Simulation summary

Compound  Space group  System  Method  Remark  Result  observed
fcc ruthenium  -  -  GFN1-xTB (tight binding)  -  aggregate compressional wave velocity VP 5.877 km s⁻¹; polycrystalline transverse sound velocity 3.540 km s⁻¹; Debye temperature (elastic) 482.8 K  Ru (A3, P63/mmc): Debye temperature 580 K; Ru (P63/mmc): longitudinal speed of sound 6.78 km/s (single crystal, 295 K), transverse speed of sound 3.93 km/s (single crystal, 295 K)
Hf₄Co₇Ge₆  Im3̄m, no. 229  -3% biaxial strain in the (001) plane  PET-MAD-S 1.6 (machine-learned potential)  -  V/N 13.3 A^3/atom  -
Ti₃Ru₅  Im3̄m, no. 229  -  PW91  -  near-Fermi-level density of states (DOS, window half-width ≈ 0.2 eV) 0.919 states/eV per atom; spin polarization near the Fermi level -17.46 %; largest single-site spin moment (m_max) 0.875 μB  -
manganese(II) sulfide  P6₃/mmc, no. 194  at 2.5 GPa  r2SCAN meta-GGA  doubtful  near-Fermi-level density of states (DOS, window half-width ≈ 0.2 eV) 0.088 states/eV per atom  -
DyCo₂SnGe  I4mm, no. 107  -  GGA-PBE  -  ΔHf -0.42 eV atom⁻¹  -
GeSi₄C₅  I4̄m2, no. 119  -  GGA-PBE  without LO-TO splitting  highest optical phonon frequency at Γ 899 cm⁻¹  -
fcc iron  Fm3̄m, no. 225  -  revPBE  not the ground state  net magnetic moment μ 1.25 Bohr magnetons per atom  Fe (fcc, Fm-3m): saturation moment per atom 2.5 μB (film, metastable fcc, epitaxial, high-spin, lattice constant 3.65 A)
CdZnSe₂  P3m1, no. 156  -  GGA-PBEsol  -  modulus of rigidity (Hill average) 19.64 GPa; Hill-averaged Young's modulus 52.81 GPa; E − E(R3m) 3.01 meV per atom; Poisson's ratio (Hill) 0.344; aggregate compressional wave velocity VP 3.870 km s⁻¹  -
MgSnGe₂As₄  Cm, no. 8  -  DFT-LDA  -  ΔHf 0.10 eV atom⁻¹  -
SnGe  I4̄m2, no. 119  +2.4% biaxial strain in the (001) plane  GFN1-xTB (tight binding)  -  V/N 28.9 A^3/atom  -
cubic perovskite rubidium manganese fluoride  -  on the lattice of RbVF3  GGA-PBE  -  largest single-site spin moment (m_max) 4.494 μB  -
Ta₂TiCN₂  Pm, no. 6  -  MACE-MPA-0 (machine-learned potential)  -  modulus of rigidity (Hill average) 90.46 GPa; Hill-averaged Young's modulus 241.6 GPa; Poisson's ratio (Hill) 0.335; aggregate compressional wave velocity VP 5.773 km s⁻¹; polycrystalline transverse sound velocity 2.874 km s⁻¹; Debye temperature (elastic) 427.0 K  -
ScInSi2O7  C2/c  -  GGA-PBEsol  -  ρ 4.191 g cm⁻³; mean NN distance 1.726 Å; a-axis lattice constant 10.28 Å; unit-cell edge length b 8.582 Å; lattice parameter c 6.556 Å; lattice angle β of the conventional cell 116.0 degrees  -
Mg₂CdZnSe₄  R3̄m, no. 166  -  GGA-PBE  -  electron band mass 0.22 m_0  -
cubic perovskite PbCrO3  Pm-3m  on the lattice of PbTiO3  PBEsol+U  -  K0 120 GPa  unstrained PbCrO3 (Pm-3m): bulk modulus 60 GPa (powder, 300 K, synchrotron X-ray diffraction in a diamond-anvil cell with neon)
InAlSb₂  P3m1, no. 156  +1% biaxial strain in the (0001) plane, other dimensions held  RPBE  -  energy difference ΔE with respect to the unstrained lattice 2.021 meV per atom; average in-plane stress (tensile positive) 0.903 GPa  -
TaMoS₂Se₂  P3m1, no. 156  -4.5% biaxial strain in the (0001) plane, other dimensions held  DFT-LDA  -  calculated energy band gap 0.00 eV  -
Ti₂W₂AlC₃  P3m1, no. 156  -2% uniaxial strain along [0001]  r2SCAN meta-GGA  -  mean strain normal to the load axis 0.461 %  -
PdPtS₂  R3m, no. 160  -  r²SCAN+rVV10  -  V/N 17.6 A^3/atom  -
Ti₄Si₃Ge  P2/m, no. 10  -  GGA-PBEsol  -  near-Fermi-level density of states (DOS, window half-width ≈ 0.2 eV) 0.519 states/eV per atom  -
Ti₄GeC₃  P4̄3m, no. 215  -  PET-MAD-S 1.6 (machine-learned potential)  -  frequency of the lowest Γ-point optical mode (negative values denote imaginary frequencies) 117.2 cm⁻¹  -
SiO2  P3121  +2.4% biaxial strain in the (0001) plane  rigid-ion Morse (force field)  -  V/N 13.2 A^3/atom  unstrained SiO2 (P3221): volume 12.55 Å³/atom (diffraction)
CaCd₂Sb₂  P3̄m1, no. 164  -  PBE+D3(BJ)  -  ΔHf -0.44 eV atom⁻¹  -
Si3N2O3  Cmc21  -  DFT-LDA  doubtful: it includes the strain energy of another functional's geometry  ΔHf -2.09 eV atom⁻¹  -
cubic perovskite SZO  -  -  GGA-PBEsol  -  Poisson's ratio (Hill) 0.259; aggregate compressional wave velocity VP 7.374 km s⁻¹; polycrystalline transverse sound velocity 4.204 km s⁻¹; Debye temperature (elastic) 576.0 K  SrZrO3 (Pnma): Poisson's ratio 0.25
fluorite-type PtAl2  Fm-3m  -  GGA-PBE  -  K0 130 GPa  -
Sn4S7Se  Cm  +1% uniaxial strain along [001]  DFT-LDA  -  V/N 21.9 A^3/atom  -
ThRu₃Si₂  P6/mmm, no. 191  +1% biaxial strain in the (11-20) plane  r2SCAN meta-GGA  -  calculated energy band gap 0.00 eV  -
ZrTaSi4  P2  -  MACE-MPA-0 (machine-learned potential)  -  modulus of rigidity (Hill average) 112.5 GPa; Hill-averaged Young's modulus 282.4 GPa; Poisson's ratio (Hill) 0.254; aggregate compressional wave velocity VP 7.005 km s⁻¹; polycrystalline transverse sound velocity 4.020 km s⁻¹; Debye temperature (elastic) 535.8 K  -
Al₂SeS  P6₃mc, no. 186  -  HSE06@PBE  -  calculated energy band gap 1.94 eV  -
ScIn₃O₆  R3, no. 146  -  DFT-LDA  -  a-axis lattice constant 5.417 Å; lattice parameter c 14.36 Å; ρ 6.627 g cm⁻³; mean NN distance 2.086 Å; smallest first-neighbour distance of oxygen 2.052 Å; maximum first-shell bond length around oxygen 2.252 Å  -
HZO  Cmmm, no. 65  at 4 GPa  GGA-PBEsol  -  V/N 12.3 A^3/atom  -